Q: What does AM05 give for a (110) slab of Co1 Mn1 Ni1 Pd1 (#25) (film 8.6 angstroms in thickness)?
A: The net moment is 1.60 μB/atom.

Q: What does mBJ give for CoCO3 (R-3c) (remark: not the ground state)?
A: The net moment is 0.60 μB/atom.

Q: What does PBE give for a (001) slab of MnP-type CrP (film 5.9 angstroms in thickness)?
A: The net moment is 0.60 μB/atom.

Q: What does r2SCAN give for Co3 Rh1 (#187)?
A: The net moment is 1.55 μB/atom.

Task: estimate the PBE result for the (110) surface of MoNiSi (F-43m) (9.9 Å film).
Answer: net moment 0.31 μB/atom

In experiments on FeBr2 (P-3m1), the saturation moment per atom is 1.416 μB (in a saturating field, 4.2 K, magnetization above the metamagnetic transition at 3.15 T).
Q: What does RPBE give for CdI2-type FeBr2 (P-3m1)?
A: The net moment is 1.33 μB/atom.

Task: estimate the PBE result for the (001) surface of MnTe2 (Pa-3) (6.4 Å film).
Answer: net moment 1.19 μB/atom

Q: What does PBEsol give for C1 V1 (#187)?
A: The net moment is 0.27 μB/atom.

Q: What does AM05 give for CoAl2 (P-3m1)?
A: The net moment is 0.11 μB/atom.

Task: estimate the r2SCAN result for a (100) slab of Co1 Fe1 Mn1 (#107) (film 7.0 angstroms in thickness).
Answer: net moment 2.69 μB/atom

Q: What does LDA give for a (100) slab of Au5 Mn2 (#12) (film 13.5 angstroms in thickness)?
A: The net moment is 1.20 μB/atom.

Task: estimate the PBE result for a (110) slab of Fe3 Si1 (#225) (film 5.9 angstroms in thickness).
Answer: net moment 1.55 μB/atom

Task: estimate the PBEsol result for a (001) slab of Co1 Ni1 (#227) (film 3.5 angstroms in thickness).
Answer: net moment 1.29 μB/atom

Task: estimate the HSE06 result for the (100) surface of GdScO3 (Pnma) (11.5 Å film).
Answer: net moment 1.40 μB/atom

Task: estimate the PBE+rVV10L result for Be1 Co1 (#221).
Answer: net moment 0.18 μB/atom

Task: estimate the r2SCAN result for a free-standing 2D crystal of Br1 Cr2 I5.
Answer: net moment 0.75 μB/atom